Cd1 Hg2 S3 (100) surface [#119], 8.3 Å film / DFT (PBEsol) / electron affinity 4.74 eV
ilmenite-type ZnSiO3 [R-3], (11-20) surface, 4.8 Å film / HISS / ionization potential 8.64 eV
Cu3 Si2 [#166], neutral Si vacancy defect, 35-atom cell, Si-rich / vdW-DF3-opt2 (remark: doubtful: it includes the strain energy of another functional's geometry) / defect formation energy -0.01 eV
Al5 Mn1 Ru2 [#139] / SCAN+rVV10 / density of states within about 0.4 eV of the Fermi level 0.337 states/eV per atom / spin polarisation near the Fermi level -44.00 % / largest spin moment on one atom 2.120 μB
Pt8 V1 (110) surface [#139], 17.6 Å film / HSEsol / work function 5.52 eV
hafnium trisulphide (HfS$_3$) [#11] / PBE0 / calculated widest gap near the Fermi level 2.559 eV / calculated gap between filled and empty levels 2.559 eV [expt.: band gap 2.45 eV (monoclinic P2_1/m, single crystal, UV-VIS absorption)]
Ba4V2Se5S3 [P1] / r2SCAN meta-GGA / mean distance from Se to its nearest neighbour 2.342 Å
Ag2 Mg4 Sr1 (001) surface [#136], 11.4 Å film / SCAN+rVV10 (remark: doubtful: it includes the strain energy of another functional's geometry) / surface energy 0.95 J/m²